First-principles data

RbAgC2 (space group P42/mmc) by PBEsol -> E_f 0.5 eV/atom
NbGeC2 (space group P3m1) by SevenNet-l3i5 (machine-learned potential) -> lowest optical-branch frequency at the BZ center (negative for an imaginary mode) 38.75 cm-1
NbPd (space group P2/m) by MACE-MPA-0 (machine-learned potential) -> lowest optical-branch frequency at the BZ center (negative for an imaginary mode) 64.35 cm-1
Zr5Al2C2N (space group R-3m) by r2SCAN -> ρ_calc 5.622 g/cc, mean distance to the closest neighbouring atom 2.423 Å, lattice parameter a 3.311 Å, cell parameter along the c axis 51.16 Å, mean distance between the Zr site and its first-shell neighbors 2.304 Å
AlAg2Cu5 (space group C2/m) by EAM (force field) -> arithmetic mean of the Voigt and Reuss shear moduli 24.94 GPa, Young's modulus (Voigt–Reuss–Hill average) 69.69 GPa, isotropic Poisson ratio (VRH) 0.397, polycrystalline longitudinal sound velocity 4.221 km s⁻¹, speed of sound (shear waves, polycrystal) 1.743 km s⁻¹, θD from the mean sound velocity 242.7 K
osmium tetroxide (OsO4) (space group I-42m), pressure: 1 GPa by HSE06+D3 -> lattice parameter a 4.478 Å, cell parameter along the c axis 8.016 Å, ρ_calc 5.252 g/cc, mean distance to the closest neighbouring atom 1.700 Å, shortest O–neighbor distance in the first coordination shell 1.700 Å, maximum first-shell bond length around oxygen 1.700 Å; vs measured: OsO4 (monoclinic, C2/c) at ambient pressure: density = 4.906 g/cm³ (295 K)
Ti4NbMo3Fe4 (space group P2/m), at 4 GPa by PET-MAD-S 1.6 (machine-learned potential) -> atomic volume 14 A^3/atom
NbCu3 (space group Fm-3m) by LAK -> E_f 0.1 eV/atom
Ba2Cu2Cd2Te5 (space group P1), at 1.5 GPa by PBEsol -> atomic volume 29 A^3/atom
A15 Mo3Si (space group Pm-3n), -3% uniaxial strain along [001] by optB88-vdW (remark: doubtful) -> electronic density of states near the Fermi level (within about 0.2 eV) 0.503 states/eV per atom
Y2Pd6Al (space group C2/m) by PBEsol -> atomic volume 17 A^3/atom
GaAl5As6 (space group Pmm2), pressure: 2 GPa by HSE06 -> calculated electronic band gap 2.0 eV
SrCdF4 (space group I41/a) by SevenNet-l3i5 (machine-learned potential) -> E_f -3.1 eV/atom
CoIr3Ge2 (space group P3m1) by OFR2 -> electronic density of states near the Fermi level (within about 0.4 eV) 0.532 states/eV per atom, spin polarization P close to the Fermi level -10.56 %, maximum local spin moment 1.317 μ_B
tin monosulfide (SnS) (space group Pmn21) by rev-vdW-DF2 -> atomic volume 25 A^3/atom; vs measured: SnS (Pnma): volume = 24.31 Å³/atom (diffraction)
BaGeAs2O8 (space group C2/m), -0.8% isotropic strain within the (001) plane by PET-OMAD-S+D3(BJ) (machine-learned potential) -> atomic volume 14 A^3/atom
36H-silicon carbide (space group P3m1), uniaxially strained by +1.5% along [0001] by HSE06 -> calculated lowest direct bandgap 3.932 eV, strain-induced change in total energy 4.022 meV atom⁻¹, longitudinal stress in uniaxial tension (+) or compression (−) 8.289 GPa; vs measured: unstrained SiC (3C, F-43m): smallest direct gap = 6.0 eV (298 K)
Ti3VAu2 (space group Cm) by PBEsol -> ρ_calc 10.27 g/cc, mean distance to the closest neighbouring atom 2.749 Å, lattice parameter a 12.45 Å, lattice constant b 2.799 Å, cell parameter along the c axis 5.601 Å, lattice angle β of the conventional cell 102.7 degrees
Ni2Ag2Cu3Al3 (space group Cm), pressure: 6 GPa by PBEsol -> atomic volume 13 A^3/atom
MgSc2Fe (space group P4/mmm) by PBEsol -> lowest optical-branch frequency at the BZ center (negative for an imaginary mode) 126.2 cm-1
Zr4RuAlC2 (space group P-6m2) by r2SCAN -> lattice parameter a 3.282 Å, cell parameter along the c axis 14.13 Å, ρ_calc 6.510 g/cc, mean distance to the closest neighbouring atom 2.452 Å, shortest Ru–neighbor distance in the first coordination shell 2.791 Å, maximum first-shell bond length around ruthenium 2.791 Å
K3Rb3H4Br2 (space group C2) by HSE06 -> CBM effective mass 0.62 mₑ
Ta4Nb3 (space group I4/mmm) by PET-OMat-S (machine-learned potential) -> bulk modulus 179 GPa
Ir3Pd2 (space group I4/mmm) by PBEsol -> electronic density of states near the Fermi level (within about 0.2 eV) 1.363 states/eV per atom